| Compound | Symmetry | System | measured | Theory | Remark | Result |
|---|---|---|---|---|---|---|
| In3P2As | P63mc | - | - | DFT (LDA) | - | cell volume per atom 25.7 Å^3/atom |
| Rh3MnB2C2 | P-6m2 | - | - | DFT-PBE | - | N(E) within ~0.2 eV of EF 0.281 states/eV per atom |
| InScN2 | P3m1 | -1% biaxial strain in the (0001) plane | - | PBE0 | - | calculated E_gap 3.22 eV |
| MoNbN2 | P-3m1 | -2% uniaxial strain along [0001] | - | PET-OMAD-S (machine-learned potential) | - | cell volume per atom 10.1 Å^3/atom |
| TiSr2GeO6 | Fm-3m | on the lattice of Sr2HfGeO6 | - | revPBE | - | electron band mass 0.46 m0 |
| karrooite (MgTi2O5) | Cmcm | +1% biaxial strain in the (001) plane | - | GFN1-xTB (tight binding) | - | strain energy 1.658 meV per atom; average of the two in-plane principal stresses (tension taken as positive) 2.630 GPa |
| HfTiS4 | P-4m2 | - | - | DFT-PBEsol | doubtful: the gap is so narrow that the bands may be inverted | directional harmonic mean hole mass ⟨1/mh*⟩⁻¹ 0.236 m0 |
| SnGeTi2O8 | P3 | at 6 GPa | - | GLLB-SC | - | electron band mass 1.53 m0 |
| Al3PAs2 | Imm2 | +2% uniaxial strain along [010], other dimensions held | - | PBEsol+SOC | - | calculated lowest direct band-gap energy E_dir 1.404 eV |
| ZrHfSe4 | - | nanosheet | - | rSCAN | - | electron affinity χ 5.15 eV |
| CuAlCl4 (cuprous tetrachloroaluminate) | P2/m | -1.2% uniaxial strain along [100] | - | PBE+D4 | - | electron band mass 0.47 m0 |
| Ga4CdZnSe8 | C2 | on the lattice of ZnCdAl4Se8 | - | DFT (r2SCAN) | - | electron band mass 0.17 m0 |
| Sn3Pt2 | P63/mmc | - | - | DFT (LDA) | doubtful: it includes the strain energy of another functional's geometry | enthalpy of formation -0.48 eV per atom |
| Hf2ZrTiS8 | I-4 | - | - | DFT-PBE | doubtful: it includes the strain energy of another functional's geometry | enthalpy of formation -1.24 eV per atom |
| InGaP2 | Pmc21 | - | InGaP2 (alloy, F-43m): band gap = 1.9 eV (295 K) | PBE+D3(BJ)+SOC | - | calculated lowest direct band-gap energy E_dir 0.915 eV |
| Cr2I2ClBr3 | - | sheet, +1% biaxial strain in its plane | - | SCAN | - | total magnetic moment per atom 0.75 Bohr magnetons per atom |
| tetragonal perovskite strontium tin oxide | - | - | SrSnO3 (Pnma): volume = 13.13 Å³/atom (diffraction) | DFT (r2SCAN) | - | cell volume per atom 13.3 Å^3/atom |
| VTi4CN4 | R3m | - | - | revPBE | - | N(E) within ~0.2 eV of EF 0.476 states/eV per atom |
| In5BN6 | P3m1 | - | - | SevenNet-0 (machine-learned potential) | - | cell volume per atom 14.6 Å^3/atom |
| Ga2PCl | P-6m2 | - | - | rev-vdW-DF2 | - | lattice parameter a 3.858 angstrom; lattice constant c 17.91 angstrom; density 2.962 g/cm3; avg. NN distance rNN 2.476 angstrom |
| InSc5N6 | P-3m1 | - | - | DFT-PBE | doubtful: it includes the strain energy of another functional's geometry | enthalpy of formation -1.54 eV per atom |
| MoZrHf2N4 | P3m1 | at 2.5 GPa | - | DFT-PBE | - | N(E) within ~0.2 eV of EF 0.383 states/eV per atom |
| Al5P3As2 | I-4m2 | - | - | rSCAN | - | enthalpy of formation -0.71 eV per atom |
| SnGe3S4 | Pm | -1% uniaxial strain along [100] | - | DFT-PBEsol | - | lattice parameter a 3.864 angstrom; unit-cell parameter b 7.736 angstrom; lattice constant c 5.509 angstrom; density 4.689 g/cm3; avg. NN distance rNN 2.557 angstrom; smallest first-neighbour distance of germanium 2.495 angstrom |
| zinc-blende gallium mononitride | - | - | static permittivity = 9.3 (zincblende) | DFT-PBE | - | low-frequency dielectric constant 11.0 |
| CrNbS2Se2 | P2/m | +2.4% uniaxial strain along [010], other dimensions held | - | vdW-DF2 | - | total magnetic moment per atom 0.44 Bohr magnetons per atom |
| AlGa3O6 | Cm | -2% uniaxial strain along [010] | - | DFT-PBEsol | - | maximum first-shell bond length around gallium 2.046 angstrom; ⟨ε⊥⟩ 0.514 % |
| AlCuRbN2 | P-4m2 | +0.5% biaxial strain in the (001) plane | - | DFT-PBE | - | N(E) within ~0.2 eV of EF 0.512 states/eV per atom; degree of spin polarisation around EF 26.95 %; maximum atom-resolved spin moment 0.272 μ_B; strain energy 0.202 meV per atom |
| Co3Ge2Se2 | R-3m | +2.4% uniaxial strain along [0001] | - | DFT-PBEsol | - | ⟨ε⊥⟩ -0.629 % |
| Pd2Ge | P63/mmc | - | - | PW91 | - | N(E) within ~0.2 eV of EF 0.563 states/eV per atom |
| Ru (elemental ruthenium) | Fm-3m | - | - | DFT (r2SCAN) | - | N(E) within ~0.2 eV of EF 1.048 states/eV per atom; mean carrier speed at the Fermi energy 7.062 10⁵ m/s |
| Zr2Hf3C5 | R-3m | +2% uniaxial strain along [0001], other dimensions held | - | PET-OMat-S (machine-learned potential) | - | strain energy 6.712 meV per atom; uniaxial stress σ (positive in tension) 8.377 GPa |